At the HSE06 hybrid DFT level, Sc2Si [P63/mmc] shows a calculated band gap of 0.00 eV. According to BEEF-vdW, MoTaAlC [P63mc] has a calculated band gap of 0.00 eV. According to r²SCANh, PtS2 [P63mc] has a calculated band gap of 1.51 eV. When PtS2 (P-3m1) is measured, the band gap is 0.95 eV (layer-type structure). According to AM05, CsRbK2Au2Sb2 [Pm] (-1.5% biaxial strain in the (001) plane, other dimensions held) has a calculated band gap of 1.05 eV. At the optB86b-vdW level, In2SnBi2 [C2/m] (+1% biaxial strain in the (100) plane) shows a calculated band gap of 0.00 eV. At the HSE06@PBE level, SrCaNBr [P2/m] shows a calculated band gap of 3.24 eV. According to GW (G0W0@PBEsol), RbC [P-62m] has a calculated band gap of 5.48 eV. According to SCAN, KTaF6 [Fm-3m] has a calculated band gap of 7.20 eV. According to DSH, LaScIn2O6 [R-3] has a calculated band gap of 5.72 eV. According to r2SCAN meta-GGA, full-Heusler Ba2AuSb has a calculated band gap of 0.91 eV. At the DFT (PBEsol) level, LaYV2O8 [I-4m2] shows a calculated band gap of 2.94 eV. At the DFT (PBEsol) level, Ca3Cd [Pm-3m] shows a calculated band gap of 0.00 eV. According to HSE06 hybrid DFT, Ba4CaSe5 [R-3m] has a calculated band gap of 2.74 eV. At the DFT-LDA level, D022-Mn3Ga [I4/mmm] (+2% uniaxial strain along [001]) shows a calculated band gap of 0.00 eV. Experimentally, unstrained Mn3Ga (tetragonal DO22, I4/mmm) has a band gap of 0 eV (a metal, no gap). According to HSEsol, Y3Bi5O4 [C2] has a calculated band gap of 0.00 eV. At the HSE06 hybrid DFT level, Fe7Ga [I4/mmm] ((110) biaxial strain, ε = +1.5%) shows a calculated band gap of 0.00 eV. At the HSE06 hybrid DFT level, tetragonal BaO2 [I4/mmm] shows a calculated band gap of 3.82 eV. At the optB86b-vdW level, In3Ga2As2Bi3 [R3m] shows a calculated band gap of 0.00 eV. According to DD-RSH-CAM, hexagonal LiO [P63/mmc] ((0001) biaxial strain, ε = +0.8%) has a calculated band gap of 7.02 eV. In experiments on unstrained LiO (P63/mmc), the optical gap is 3.0 eV (powder, 295 K, UV/Vis diffuse reflectance). According to DD-r²SCANH, Li2PbGeS4 [I-42m] (-1.2% uniaxial strain along [001]) has a calculated band gap of 3.50 eV. When unstrained Li2PbGeS4 (tetragonal, I-42m) is measured, the band gap is 2.41 eV. According to WC, NaTlSe2S [Cm] has a calculated band gap of 0.56 eV. At the HSE12 level, ScZrAu6 [P4/mmm] (cell parameters taken from ScZrRh6) shows a calculated band gap of 0.00 eV. According to AM05, BaNiRhP2 [I-4m2] has a calculated band gap of 0.00 eV. At the HSE06 hybrid DFT level, AuTlBr4 [C2/m] (-2.25% biaxial strain in the (010) plane, other dimensions held) shows a calculated band gap of 1.25 eV. According to PBEsol+DMFT, A15 V3Sn has a calculated band gap of 0.00 eV. In experiments on it, the band gap is 0 eV (a metal, no gap). According to PBEsol+DMFT, Co2In3 [P-3m1] has a calculated band gap of 0.00 eV. According to HSE06 hybrid DFT, PtAg [P-6m2] has a calculated band gap of 0.00 eV. According to HSE06 hybrid DFT, W8NbMo [P-1] ((001) plane strained biaxially by -4.5%, remaining dimensions unchanged) has a calculated band gap of 0.00 eV. At the TASK level, KLa2NbO6 [C2/m] ((001) biaxial strain, ε = -1%) shows a calculated band gap of 5.06 eV. At the DFT-LDA level, AlIn3Si2S2 [C2] shows a calculated band gap of 0.72 eV. According to PBE0, Mg2In3AlO8 [R-3m] has a calculated band gap of 4.49 eV. According to r2SCAN meta-GGA, RuCu3Al2 [Cmmm] has a calculated band gap of 0.00 eV.